First-principles data

ordered scheelite-type Bi3FeMo2O12 / revPBE (remark: in its own antiferromagnetic order) / total magnetic moment per atom: 0.0 μ_B/atom
hcp Sc (P63/mmc) / RPBE / total magnetic moment per atom: 0.5 μ_B/atom
szomolnokite (FeSO4·H2O) / r²SCAN+D4 (remark: in its own antiferromagnetic order) / total magnetic moment per atom: 0.0 μ_B/atom
almandine garnet Fe3Al2Si3O12 / optB86b-vdW (remark: in its own antiferromagnetic order) / total magnetic moment per atom: 0.0 μ_B/atom
hcp Y (P63/mmc) / r²SCANh / total magnetic moment per atom: 0.8 μ_B/atom
MnGeO3 (Pbca) / vdW-DF-cx (remark: in its own antiferromagnetic order) / total magnetic moment per atom: 0.0 μ_B/atom
CeRu2Si2 (I4/mmm) / r²SCAN0 (remark: in its own antiferromagnetic order) / total magnetic moment per atom: 0.0 μ_B/atom
Gd3Ga5O12 garnet / revPBE (remark: in its own antiferromagnetic order) / total magnetic moment per atom: 0.0 μ_B/atom
URu2Si2 (I4/mmm) / RPBE (remark: in its own antiferromagnetic order) / total magnetic moment per atom: 0.0 μ_B/atom
L21 Ni2TiGa / revPBE+D3 / total magnetic moment per atom: 0.0 μ_B/atom
full-Heusler Pd2HfGa / vdW-DF2 / total magnetic moment per atom: 0.0 μ_B/atom
CoNb2O6 (Pbcn) / r²SCAN0 / total magnetic moment per atom: 0.3 μ_B/atom
B20 FeGe (P213) / HSEsol (remark: in its own antiferromagnetic order) / total magnetic moment per atom: 0.0 μ_B/atom; vs measured: saturation moment per atom = 0.5 μB (B20, bulk, field-saturated helimagnet)
CdI2-type TiCl2 / vdW-DF3-opt2 / total magnetic moment per atom: 0.0 μ_B/atom
hcp Er / AM05 (remark: 4f moments left out) / total magnetic moment per atom: 0.0 μ_B/atom; vs measured: saturation moment per atom = 9.1 μB (low-temperature saturation magnetization)
Sr3Cr2O8 (R-3m) / r²SCAN+U / total magnetic moment per atom: 0.2 μ_B/atom; vs measured: Sr3Cr2O8 (monoclinic, orbitally ordered, C2/c): saturation moment per atom = 0.1515 μB (single crystal, in a saturating field, 1.5 K, pulsed high-field magnetisation)
hauerite (MnS2) / PBE (remark: in its own antiferromagnetic order) / total magnetic moment per atom: 0.0 μ_B/atom
pyrite-type NiS2 / B3LYP (remark: in its own antiferromagnetic order) / total magnetic moment per atom: 0.0 μ_B/atom
calcite-type NiCO3 / HSE06 (remark: in its own antiferromagnetic order) / total magnetic moment per atom: 0.0 μ_B/atom
Fe3Al2Si4 (Cmcm) / LAK (remark: in its own antiferromagnetic order) / total magnetic moment per atom: 0.0 μ_B/atom
α-Co2SiO4 / PBEsol (remark: in its own antiferromagnetic order) / total magnetic moment per atom: 0.0 μ_B/atom
GdRh2Si2 (I4/mmm) / optB86b-vdW (remark: in its own antiferromagnetic order) / total magnetic moment per atom: 0.0 μ_B/atom
GdScS3 (Pnma) / PBE (remark: in its own antiferromagnetic order) / total magnetic moment per atom: 0.0 μ_B/atom
theta-Fe4Al13 (C2/m) / RPBE / total magnetic moment per atom: 0.0 μ_B/atom